Calculated properties

When cubic Y4Ir7Pb6 (space group Im-3m, #229) is calculated with DFT-LDA (remark: doubtful: it includes the strain energy of another functional's geometry), the formation enthalpy is -0.4 eV per atom.
We ran HSE06 hybrid DFT on RbKS5 (space group Cm) and found that its calculated band gap is 2.3 eV.
We ran PET-OMat-S (machine-learned potential) on orthorhombic FeCo7 (space group Cmmm, #65) and found that its isotropic shear modulus μ (Hill approximation) is 88.21 GPa, its polycrystalline Young's modulus (Hill) is 227.1 GPa, its relative total energy (Fm-3m phase taken as zero) is 0.40 meV/atom, its Poisson's ratio (Voigt–Reuss–Hill average) is 0.287, its longitudinal sound speed in the polycrystalline material is 5.774 km s⁻¹ and its polycrystalline transverse sound velocity is 3.156 km s⁻¹.
When rhombohedral Mg2Sn5S5Se2 (space group R3m, #160) is calculated with BEEF-vdW, the DOS near E_F (about ±0.4 eV) is 0.055 states/eV per atom.
When rhombohedral NaBe2Zn2P3 (space group R3m, #160) (R3m-type order, 67% pairs of dissimilar atoms) is calculated with GGA-PBEsol, the bulk modulus B_0 is 61 GPa.
When cubic PdPt3In4 (space group Im-3m, #229) (+0.75% uniaxial strain parallel to [110]) is calculated with SCAN+rVV10, the DOS near E_F (about ±0.2 eV) is 0.317 states/eV per atom.
We ran DFT-LDA on rhombohedral ordered Mg0.8Zn0.2S (space group R3m, #160) (-1.5% uniaxial strain parallel to [11-20]) and found that its directional harmonic mean hole mass ⟨1/m_h*⟩⁻¹ is 0.636 m_0.
We ran GAM on tetragonal ordered NiWSi1.5Ge0.5 (space group P4mm, #99) (strained +4.5% in shear between [100] and [001]) and found that its DOS near E_F (about ±0.2 eV) is 0.711 states/eV per atom, its energy relative to the unstrained structure is 9.042 meV/atom and its τ_shear is 5.299 GPa.
We ran MS-PBEl on trigonal Hf2RhCu3Al2 (space group P3m1, #156) and found that its DOS near E_F (about ±0.2 eV) is 0.491 states/eV per atom.
When orthorhombic FeCo2B (space group Pnma, #62) is calculated with PBEsol+DMFT, the largest long-lived d-shell local moment in the paramagnetic state is 1.882 μB and the instantaneous d-shell moment (maximum over sites) is 2.388 μB.
When monoclinic ordered Mg0.5Zn0.5Se (space group Cm, #8) is calculated with SG4, the calculated band gap is 1.6 eV.
We ran r2SCAN meta-GGA on monoclinic Al3B2As4Sb (space group Cm, #8) and found that its directional harmonic mean hole mass ⟨1/m_h*⟩⁻¹ is 0.228 m_0.
Experiment gives Pt3Si (C2/m) a = 7.724, b = 7.767, c = 5.39 Å (on the paper's own axes) and a density of 17.56 g/cm³ (α, low-temperature, GePt3 type). We ran r2SCAN meta-GGA on monoclinic Pt3Si and found that its unit-cell parameter a is 7.679 Å, its unit-cell edge length b is 7.860 Å, its unit cell dimension c is 5.389 Å, its ρ_calc is 17.10 g/cm3, its mean nearest-neighbour (NN) spacing is 2.383 Å and its cell angle beta (conventional cell) is 132.9 degrees.
When WAlO4 (space group C2/m) (+2.4% biaxial strain in the (001) plane, other dimensions held) is calculated with r2SCAN meta-GGA (remark: doubtful), the electron band mass is 2.39 m_0.
In the lab, unstrained Ge (P43212) shows a volume of 20.45 Å³/atom (diffraction). We ran GGA-PBEsol on Ge (space group P43212) (-0.5% biaxial strain in the (001) plane) and found that its V/N is 20 Å³ per atom.
When tetragonal AlHf2NbO8 (space group I-4m2, #119) is calculated with GGA-PBEsol, the directional harmonic mean hole mass ⟨1/m_h*⟩⁻¹ is 2.126 m_0.